| Crystal | Symmetry | System | Theory | Magnetic moment per atom [Bohr magnetons per atom] | observed |
|---|---|---|---|---|---|
| B27 iron monoboride | - | spins ferromagnetic | AM05 | 0.55 | FeB (beta-FeB type, Pnma): saturation moment per atom 0.55 μB (4 K, magnetometry) |
| beta-MnO2 | P42/mnm | -2.4% biaxial strain in the (001) plane | HSE06 | 0.00 | - |
| Cs5RbMn2O5 | Cm | - | r2SCAN | 0.00 | - |
| manganese monotelluride (MnTe) | Cmc21 | +1.5% uniaxial strain along [010] | RPBE | 0.00 | - |
| BiVSe4 | P-6m2 | - | LDA | 0.12 | - |
| NbMn2 | P63/mmc | - | PBE | 0.23 | - |
| Co | Fm-3m | - | revPBE | 1.67 | saturation moment per atom 1.7 μB (fcc, approximate value) |
| Pt3Fe | Cmmm | - | LDA (VWN) | 0.98 | Pt3Fe (disordered fcc, Fm-3m): saturation moment per atom 1 μB (disordered by cold working, low temperature) |
| MnCrO2 | I41/amd | - | PBE | 2.12 | - |
| RhCo | P-6m2 | - | WC | 1.25 | - |
| Fe6Ga2C | P4/mmm | -3.6% biaxial strain in the (100) plane, other dimensions held | LDA | 0.98 | - |
| GdNi4Ga4Al4 | I4/mmm | - | PBE+U | 0.55 | - |